{"formula": "BeTe", "sg": "F-43m", "xc": "SCAN", "bulk modulus B [GPa]": 59, "measured": "bulk modulus = 66.8 GPa (zinc blende (B3), powder, 300 K)"}
{"formula": "U3Si", "sg": "I4/mcm", "xc": "vdW-DF3-opt2", "cell volume per atom [Å³ per atom]": 19.0, "measured": "volume = 19.77 Å³/atom (diffraction)"}
{"formula": "ScCl3", "sg": "R-3", "xc": "BEEF-vdW", "theoretical direct gap Eg^dir [eV]": 3.87}
{"formula": "chalcopyrite AgAlS2", "xc": "r2SCAN-L", "cell volume per atom [Å³ per atom]": 21.3, "measured": "volume = 20.80 Å³/atom (diffraction)"}